Simulation summary

formula  space group  expt.  functional  remark  result
YCoAl2  Cmcm  -  r2SCAN  -  net magnetization 0.00 μ_B/atom
Fe₂TiO₄  C2/c  Fe2TiO4 (ulvospinel, Fd-3m): density = 4.777 g/cm³  r2SCAN+U  -  mass density 4.74 g/cm^3; decomposition energy (negative if stable) 20 meV per atom
NaLiZnS₂  P3m1  NaLiZnS2 (alloy, P-3m1): band gap = 3.41 eV (UV-Vis transmission)  r2SCAN  -  calculated band-gap energy 2.47 eV
Li5Ti3S8  R-3m  -  r2SCAN  the magnetic order is undecided  largest site-resolved magnetic moment 0.28 μ_B; magnetization 0.05 T; abs((N_↑ − N_↓)/(N_↑ + N_↓)) at E_F 93 %; FM stabilisation energy against the most favourable competing order 1 meV per magnetic atom
Fe₁₃Ge₂  P1̄  -  PBEsol  -  formation enthalpy -0.04 eV per atom
SrV₄O₈  P2₁/c  -  r2SCAN+U  -  energy of the lowest non-altermagnetic order relative to the lowest altermagnetic order -22.5 meV per magnetic atom
Cu2Ga2Se3S  C2  -  r2SCAN  -  net magnetization 0.00 μ_B/atom
Mg2RuO4  P4122  -  PBEsol+DMFT at 600 K, paramagnetic  -  highest DMFT-calculated instantaneous local moment along the quantization axis 2.03 μ_B; DMFT long-time local moment along one axis in the paramagnetic state, maximum over sites 1.59 μ_B; paramagnetic DFT+DMFT gap 0.0 eV
ScAlSe3  Ama2  -  r2SCAN+rVV10  -  atomic volume 26.4 Å^3/atom
Bi₈Se₃  R3̄m  -  HSE06+D3  -  mass density 9.62 g/cm^3; decomposition energy (negative if stable) 6 meV per atom
MnCo₅Ga₂  P4/mmm  -  r2SCAN  not an altermagnet  transport spin polarization for the optimal current direction 0.00 %; maximal altermagnetic spin-splitting energy 0.00 eV; mean altermagnetic spin-splitting energy ⟨ΔE⟩ 0.000 eV
Ca₃Ni₇B₂  R3̄m  -  r2SCAN  -  net magnetization 0.00 μ_B/atom